Computed values

Pb4HgS5 (space group R-3m)
functional: DFT (PBEsol)
computed energy gap: 0.42 eV

RbRuF6 (space group R-3m)
functional: PBEsol0
computed energy gap: 4.36 eV

Ir2Cu3Al3 (space group P3m1), +1.5% equibiaxial strain in (0001)
functional: AM05+SOC
computed energy gap: 0.00 eV

Ru2RhNi2Co5 (space group R-3m)
functional: DFT (PBEsol)
computed energy gap: 0.00 eV

TiScO3 (space group Pm-3m)
functional: DFT (PBEsol)
computed energy gap: 0.00 eV

UNi2Ge2 (space group I4/mmm), +2% equibiaxial strain in (100)
functional: DFT-LDA
computed energy gap: 0.00 eV
measured: unstrained UNi2Ge2 (ThCr2Si2 type, I4/mmm): band gap 0 eV (a metal, no gap)

ordered CsCaP0.5As0.5 (space group P4mm), keeping the Cs2Sr2PAs lattice
functional: B1WC
computed energy gap: 2.03 eV

SbNiO3 (space group Pnma)
functional: PBEsol+DMFT
remark: not the ground state
computed energy gap: 0.00 eV

HgZnSTe (space group R3m)
functional: r2SCAN meta-GGA
remark: doubtful: the gap is so narrow that the bands may be crossed or inverted
computed energy gap: 0.07 eV

ordered MgSnP0.5As1.5 (space group Cc)
functional: PBEsol+D3(BJ)
computed energy gap: 0.00 eV

OsTlI6 (space group R-3m)
functional: DFT (PBEsol)
computed energy gap: 0.00 eV

ordered Cu2Cd0.5Hg0.5I4 (space group Amm2)
functional: GFN1-xTB (tight binding)
computed energy gap: 2.76 eV

RbO3I (space group R3m)
functional: HSE06 hybrid DFT
computed energy gap: 3.93 eV
measured: optical gap 4.0 eV (at an unstated temperature)

HfZrPtSe6 (space group Cm)
functional: r2SCAN+rVV10
computed energy gap: 0.85 eV

ordered ZnSiP0.5SbAs0.5 (space group C2)
functional: r2SCANh
computed energy gap: 1.17 eV

WCo4NiSi9 (space group R3m), -1.2% uniaxial strain along [1-100]
functional: HISS
computed energy gap: 0.00 eV